crystal  symmetry  system  theory  remark  result  experiment
LiCa4B3N6  Im-3m  -  LDA  without LO-TO splitting  top optical phonon 1766 cm-1  -
CoSn4  Ccce  -  AM05  -  volume 21.5 Å³/atom  -
Rb₂NaNbO₄  No. 121  -  r2SCAN  -  energy of formation -2.28 eV/atom  -
Zr₂AlN  No. 166  -  PBEsol  -  energy of formation -1.16 eV/atom  -
Sr4As2BrI  R-3m  -  AM05  -  computed smallest direct gap 1.538 eV  -
Cu₂GeS₂Se  No. 44  biaxially strained by +1% in the (001) plane  HSE06  -  volume 19.9 Å³/atom  -
Ba₂SeH₂  No. 164  -  r2SCAN  -  hole mass (harmonic mean over directions) 0.708 m_e  -
Ir₂SnPb₃  No. 224  shear strain of +4.5% between the [001] and [110] directions  PBEsol  doubtful  energy relative to the unstrained cell 2.044 meV/atom  -
RbTlHgS₂  No. 13  -  optB88-vdW  -  hole mass (harmonic mean over directions) 0.881 m_e  -
10H-silicon carbide  No. 156  at 16 GPa  PBEsol  without LO-TO splitting  top optical phonon 1008 cm-1  SiC (3C (zinc blende), F-43m) at ambient pressure: highest zone-centre phonon = 797.5 cm⁻¹ (292 K, FTIR reflectance)
CoNiCuSn₂  No. 156  (112̄0)-plane biaxial strain: +2%, cell clamped out of plane  PBEsol  -  density of states within about 0.2 eV of the Fermi level 0.602 states/eV per atom; energy relative to the unstrained cell 11.55 meV/atom; mean in-plane stress, positive in tension 5.677 GPa  -
K₂RbScI₆  No. 146  -  r2SCAN  doubtful  mean electron mass 3.91 m_e  -